Compound; Symmetry; Case; Method; Remark; Result; lab value
orthorhombic ordered TiSi0.5Ge0.5; Pmmm; (001) plane strained biaxially by -1%; DFT-LDA; -; volume 14.5 Å³/atom; -
orthorhombic Co5FeMnPt; Pmmm; -; GGA-PBE; -; volume 12.0 Å³/atom; -
Na2SiO3; Cmc21; -; SevenNet-l3i5 (machine-learned potential); -; bulk modulus 63 GPa; -
tetragonal Ge3O8Zr; P-4m2; -; GGA-PBE; -; mean electron effective mass 0.23 m_e; -
InGa2Al2P5; R3m; +1.5% biaxial strain in the (11-20) plane; GGA-PBEsol; -; strain normal to the (11-20) plane -0.882 %; -
Pb2ZrSnO6; P4mm; -; SevenNet-0 (machine-learned potential); -; volume 14.7 Å³/atom; -
trigonal ordered Ga0.5Al0.5As; P3m1; (0001) plane strained biaxially by +1%; GGA-PBEsol; -; lowest optical phonon at the zone centre (negative if imaginary) 60.36 cm⁻¹; -
monoclinic O9Pb3SnZr2; Pm; -; r²SCAN; -; mean distance from the Zr site to its first shell of neighbours 2.093 Å; -
TiTaAl2; Pmmm; -; GGA-PBEsol; -; formation energy -0.32 eV/atom; -
MoS3SeW; -; nanosheet, uniaxial ΔL/L0 = -0.8% along the in-plane direction orthogonal to a shortest lattice vector; r²SCAN; doubtful; ionization energy 6.06 eV; -
α-O3W; P4/nmm; -; r²SCAN; -; volume 14.0 Å³/atom; volume 13.83 Å³/atom (diffraction)
monoclinic Cd2PbS3; Cc; ordered variant in Cc; GGA-PBE; -; formation energy -0.54 eV/atom; -
tetragonal ordered Cs0.5Rb0.5Cl; P4/mmm; (001) plane strained biaxially by +1%; GGA-PBE; -; strain normal to the (001) plane -0.285 %; -
rhombohedral Na2O3S3Ta2; R3; -; r²SCAN; -; hole mass (harmonic mean over directions) 0.767 m_e; -
tetragonal Al2FeLa3O9; P4/mmm; -; r²SCAN; -; calculated band gap 0.00 eV; -
orthorhombic O6Si2Sn; C222; -; DFT-LDA; -; calculated band gap 3.61 eV; -
tetragonal N11Si6Y3; P4bm; pressure: 6 GPa; MACE-MPA-0+D3(BJ) (machine-learned potential); -; volume 11.3 Å³/atom; -
ZnTe; F-43m; -; PET-OMAD-S (machine-learned potential); -; "longitudinal speed of sound in a polycrystal 3.743 km/s; transverse speed of sound in a polycrystal 2.020 km/s; elastic Debye temperature 221.0 K"; longitudinal speed of sound 3.8 km/s (298 K), Debye temperature 225 K (from low-temperature elastic constants, on a single crystal)
tetragonal ordered Sn0.5Si0.5O2; I4_1md; -; GGA-PBEsol; -; mean electron effective mass 0.28 m_e; -
K2NCl; P-6m2; -; SCAN; -; density of states within about 0.2 eV of the Fermi level 0.758 states/eV per atom; -
CsCl-type AuLi; Pm-3m; -; PET-OMat-S (machine-learned potential); -; volume 15.3 Å³/atom; -
orthorhombic AgW; Cmmm; -; GGA-PBE; -; volume 16.8 Å³/atom; -
orthorhombic ordered HfSi0.5Ge0.5; Pmmm; -; PW91; -; calculated band gap 0.00 eV; -
trigonal Mg2S3Se3Zn4; P3m1; -; GGA-PBEsol; -; calculated band gap 1.62 eV; -